Compound, Space group, Case, Functional, Remark, Result, experiment
rhombohedral BiCo3InS2, R-3m, "+3% (0001) biaxial strain, out-of-plane dimension fixed", MACE-MPA-0 (machine-learned potential), -, strain-induced change in total energy 15.39 meV per atom; ⟨σ∥⟩ (tension positive) 4.610 GPa, -
perovskite barium stannate, -, "ε_[001] = -0.5%, uniaxial", PBE, -, calculated lowest direct bandgap 0.871 eV, "unstrained BaSnO3 (Pm-3m): smallest direct gap 3.5 eV (single crystal, onset of direct absorption, approximate, ellipsometry)"
HfZr2O6, C2, -3% uniaxial strain along [001], PET-OMAD-S (machine-learned potential), -, atomic volume 24.6 Å^3/atom, -
orthorhombic CoRu7, Pmmm, -, PBEsol, -, net magnetic moment μ 0.16 Bohr magnetons per atom, -
cubic perovskite lead titanate, -, -, PBE, -, calculated band gap 1.60 eV, -
willemite-II silicon nitride, I-43d, P = 6 GPa, PBEsol, without LO-TO splitting, maximum zone-center phonon frequency (no LO-TO splitting) 947 cm⁻¹, Si3N4 (P63/m) at ambient pressure: highest zone-centre phonon 1047 cm⁻¹ (Raman)
monoclinic AlGaCu2O4, Pc, -, r²SCAN, -, calculated band gap 0.55 eV, "CuAl0.5Ga0.5O2 (alloy, R-3m): band gap 2.84 eV (optical absorption)"
hexagonal CuCo, P63/mmc, -, PBE, -, min. optical phonon freq. at Γ (imag. as negative) 82.42 cm⁻¹, -
tetragonal TiW2GeSi5, I4mm, +1% (001) biaxial strain, PBE, -, D(E) averaged from about 0.2 eV below to about 0.2 eV above EF 0.242 states/eV per atom, -
rhombohedral ordered SnSe0.5Te0.5, R-3m, shear strain of +2.25% between the [1-100] and [0001] directions, rSCAN, -, calculated band gap 0.00 eV, -
rhombohedral GeBi2Te4, R-3m, -2% (0001) biaxial strain, LDA, -, calculated lowest direct bandgap 0.460 eV, unstrained GeBi2Te4 (R-3m): band gap 0.2 eV
triclinic lithium manganese(III) oxide (LiMnO2), P-1, -1.5% (001) biaxial strain, MACE-MPA-0+D3(BJ) (machine-learned potential), -, atomic volume 9.3 Å^3/atom, unstrained LiMnO2 (Pmmn): volume 9.23 Å³/atom (diffraction)
HfZrVS6, P3m1, on the lattice of HfZrVSe6, PBEsol, -, net magnetic moment μ 0.11 Bohr magnetons per atom, -
hexagonal mercury (Hg), P6/mmm, "ε_[0001] = +1.6%, uniaxial", PBE, doubtful, D(E) averaged from about 0.2 eV below to about 0.2 eV above EF 0.148 states/eV per atom, -
GeSiO4, Cmmm, +1.2% uniaxial strain along [100], r²SCAN, -, min. optical phonon freq. at Γ (imag. as negative) 198.1 cm⁻¹; average ε∞ 3.615, -
orthorhombic ordered SnS0.75Se0.25, Imm2, "ε_[100] = -2%, uniaxial", rev-vdW-DF2, -, atomic volume 24.6 Å^3/atom, -
ScCdInO4, R3m, at 7.5 GPa, PBEsol, -, me* 0.25 m0, -
GeSi4C5, R3m, -, PBEsol, -, ΔEf -0.14 eV atom⁻¹, -
alpha-quartz silica, -, -3% (0001) biaxial strain, PET-MAD-S 1.6 (machine-learned potential), -, strain-induced change in total energy 6.645 meV per atom; ⟨σ∥⟩ (tension positive) -2.941 GPa, -
bcc cobalt, -, -, PBEsol, -, atomic volume 10.6 Å^3/atom, Co (Fm-3m): volume 11.17 Å³/atom (diffraction)
AsSbSTe2, -, "2D slab, in-plane strain: -1.5%, biaxial", PBE+D3(BJ), -, me* 0.10 m0, -
copper(I) iodide-V, -, "ε_[110] = +1%, uniaxial", PBE+D3(BJ), -, atomic volume 25.4 Å^3/atom, unstrained CuI (F-43m): volume 27.74 Å³/atom (diffraction)
orthorhombic ZnMnCdS3, Imm2, "+1.5% (001) biaxial strain, out-of-plane dimension fixed", PBEsol, -, mean nearest-neighbour (NN) spacing 2.388 angstrom; shortest Zn–X distance (X in the first shell) 2.354 angstrom; longest Zn bond length in the first coordination shell 2.363 angstrom, -
monoclinic SnGeSi4N8, Pm, -, PBE, -, bulk modulus K 192 GPa, -